Computed values

Experiment gives Pr2O3 (P321) a volume of 15.40 Å³/atom (diffraction). Within B3LYP, A-type praseodymium(III) oxide in No. 164 is found to have an average volume per atom of 16.5 Å3/atom.
BaCuB2O5 in C2 was studied in DFT (PBEsol), where its high-frequency dielectric constant ε∞ equals 4.16.
As measured, TiOs (Pm-3m) has a = 3.07 Å (CsCl type). B2 TiOs in Pm-3m was studied in rVV10, where its a equals 3.115 Å.
Li3NiCoMnO6 in No. 5 was studied in rVV10, where its average volume per atom equals 8.6 Å3/atom.